DFT results

Task: estimate the r2SCAN result for the neutral Se vacancy (V_{Se}) in PdBaSe2 (space group Cmcm, No. 63) (in the selenium-rich limit).
Answer: formation energy E_f 2.08 eV

Q: What does HSE06 with spin-orbit coupling give for NaPb2BiSe4 (space group C2/m)?
A: The minimum direct gap minus fundamental gap from HSE06 with spin-orbit coupling is 0.14 eV and the spin–orbit lowering of the HSE06 gap Eg is 0.61 eV.

Task: estimate the r2SCAN+DMFT at 600 K result for ReK2O4 (space group I4/mmm, No. 139) (double counting: following, kelvin: 600).
Answer: DMFT magnetic-ion character of the band-edge states (lesser of the two edge values, 0 if there is no gap or a broad band defines it) 0.00 %

Task: estimate the HSE06 result for Al2BeSiP4 (space group Pc, No. 7).
Answer: calculated minimum vertical gap between the valence and conduction bands 2.28 eV, crystallographic density Dx 2.41 g/cm3 and energy above the convex hull of competing phases 23 meV/atom

Q: What does r2SCAN give for NiVB3 (space group Pmma, No. 51)?
A: The bulk modulus is 287 GPa.

Task: estimate the r2SCAN result for ScSmS3 (100) (space group Pnma, No. 62).
Answer: surface energy 0.81 J/m²

Task: estimate the r2SCAN result for Be2SbI (space group Pna2_1, No. 33).
Answer: volume 24.2 Å^3/atom

Task: estimate the r2SCAN result for Y7ThN8 (space group P4332).
Answer: volume 15.0 Å^3/atom

Task: estimate the r2SCAN result for Zr3As (space group P4_2/n, No. 86).
Answer: formation enthalpy -0.83 eV per atom

Task: estimate the r2SCAN result for NaSr3Ge2Ta2O12 (space group Pn-3m, No. 224).
Answer: volume 11.8 Å^3/atom

Q: What does G0W0@r2SCAN give for orthorhombic zinc silicon nitride (space group Pna2_1, No. 33) (start: r²SCAN)?
A: The lowest direct r2SCAN+G0W0 bandgap is 5.55 eV and the minimum direct gap minus fundamental gap from G0W0 on top of r2SCAN is 0.35 eV.

Q: What does r2SCAN give for type-I clathrate Zn3Ba4Si20 (110)?
A: The surface energy is 0.95 J/m².

Q: What does r2SCAN+rVV10 give for BiNb18Sb10HTe31 (space group Cm) (no spin)?
A: The calculated energy band gap is 0.08 eV.

Task: estimate the r2SCAN result for CdGaON (space group Pca21).
Answer: formation enthalpy -0.93 eV per atom

Q: What does HSE06 give for AlInCu2Se4 (space group I-4, No. 82)?
A: The volume is 23.4 Å^3/atom.

Task: estimate the r2SCAN+rVV10 result for Pt3Te (space group I4/mmm, No. 139).
Answer: crystallographic density Dx 15.42 g/cm3, energy above the convex hull of competing phases 78 meV/atom, cohesive energy (E_coh) 5.32 eV per atom and density of states at the Fermi level 0.80 per eV per atom

Q: What does r2SCAN give for Al2NiMn (space group I4/mmm, No. 139)?
A: The largest site-resolved magnetic moment is 3.03 μ_B, the magnetization is 0.00 T and the spin polarization ratio at the Fermi energy (absolute value) is 0.00 %.
Experiment gives Ni0.5Mn0.5Al (alloy, Pm-3m) a saturation moment per atom of 0.385 μB (4 K, vibrating sample magnetometry).

Task: estimate the r2SCAN result for SrNaSb (11-20) (space group P-62m, No. 189) (remark: may be polar).
Answer: surface energy 0.65 J/m²

Q: What does r2SCAN give for Hf7Ca2O16 (space group P-31m, No. 162)?
A: The shear modulus μ is 96 GPa and the modulus of elasticity is 246 GPa.

Task: estimate the r2SCAN result for AlCdCuS3 (space group Cm, No. 8).
Answer: shear modulus μ 28 GPa and modulus of elasticity 74 GPa

Q: What does r2SCAN give for Ti3Sc3C4 (space group Cm, No. 8)?
A: The crystallographic density Dx is 3.94 g/cm3, the energy above the convex hull of competing phases is 70 meV/atom, the cohesive energy (E_coh) is 6.39 eV per atom and the density of states at the Fermi level is 0.42 per eV per atom.

Q: What does r2SCAN (on a learned potential's structures, which DFT didn't relax again where its forces were small, with any size correction from that potential's own relaxations) give for Zn2SiO4 (zinc orthosilicate) (space group I-42d, No. 122) (ion: H, by: interstitial, directions: 1)?
A: The interstitial H migration barrier along the lowest-energy path is 0.62 eV.

Task: estimate the r2SCAN result for Nb5Si3 (space group I4/mcm).
Answer: calculated energy band gap 0.00 eV
Measurements on it find a band gap of 0 eV (metallic, no gap).

Q: What does r2SCAN give for SnScNa (space group P4/nmm, No. 129)?
A: The formation enthalpy is -0.39 eV per atom.

Task: estimate the r2SCAN result for Ca4Ga6O14 (space group R3m, No. 160).
Answer: stabilisation energy of the self-trapped hole relative to the delocalised hole 1.59 eV, depth of the hole polaron level 3.12 eV and depth of the self-trapped hole level on O 3.12 eV

Task: estimate the r2SCAN result for the neutral Fe vacancy (Vac_{Fe}) in L21 VFe2Si (in the iron-rich limit).
Answer: formation energy E_f 0.86 eV

Task: estimate the r2SCAN+rVV10 result for In8CAs7S31F (space group P1, No. 1).
Answer: volume 24.9 Å^3/atom

Q: What does r2SCAN give for Ru8LaSr2CsAs8 (space group P4/mmm, No. 123)?
A: The crystallographic density Dx is 7.37 g/cm3, the energy above the convex hull of competing phases is 5 meV/atom, the cohesive energy (E_coh) is 4.80 eV per atom and the density of states at the Fermi level is 0.41 per eV per atom.

Task: estimate the r2SCAN result for SnGaScSrBaO3 (100) (space group Pbcm, No. 57).
Answer: surface energy 0.82 J/m²

Q: What does r2SCAN give for Ca36SnN12Te17 (space group C2)?
A: The crystallographic density Dx is 3.92 g/cm3, the energy above the convex hull of competing phases is 22 meV/atom and the cohesive energy (E_coh) is 4.14 eV per atom.

Task: estimate the r2SCAN result for PbZn8Ir2Ni8Te2 (space group I4/mmm, No. 139).
Answer: crystallographic density Dx 9.93 g/cm3, energy above the convex hull of competing phases 98 meV/atom, cohesive energy (E_coh) 3.54 eV per atom and density of states at the Fermi level 0.52 per eV per atom

Task: estimate the r2SCAN+rVV10 result for CaHg2Cd2O5HCl (space group C2/m, No. 12).
Answer: shear modulus μ 14 GPa and modulus of elasticity 37 GPa